Simulation summary

compound, space group, case, measured, functional, remark, result
MoPt2, Immm, "(001) face, 4.1 Å film", -, DFT-PBEsol, -, γ_surf 2.83 J m⁻²
HfWO4, Pc, -, -, revTPSS, doubtful: it includes the strain energy of another functional's geometry, heat of formation -2.48 eV atom⁻¹
MgO, Fm-3m, -, band gap = 7.8 eV, WC, -, calculated direct band gap 4.759 eV
Ni3Cd3S4, Pm, -, -, SCAN, doubtful, mean density of states in a window of roughly ±0.4 eV centred on EF 0.312 states/eV per atom
ordered InP0.25As0.75, Cm, -, -, DFT (r2SCAN), -, a 14.84 Å; b 8.566 Å; lattice constant c 7.418 Å; angle between the a and c axes of the conventional cell 109.5 degrees
TaMoO4, P21/c, -, -, DFT (r2SCAN), -, mean density of states in a window of roughly ±0.4 eV centred on EF 0.450 states/eV per atom
Mo3InTe3, P63/m, -, -, DFT (LDA), doubtful: it includes the strain energy of another functional's geometry, heat of formation -0.18 eV atom⁻¹
coloradoite (HgTe), -, "(110) face, 11.8 Å film", HgTe (F-43m): ionisation energy = 5.5 eV (photoelectric threshold), hybrid DFT (HSE06), -, IP 5.36 eV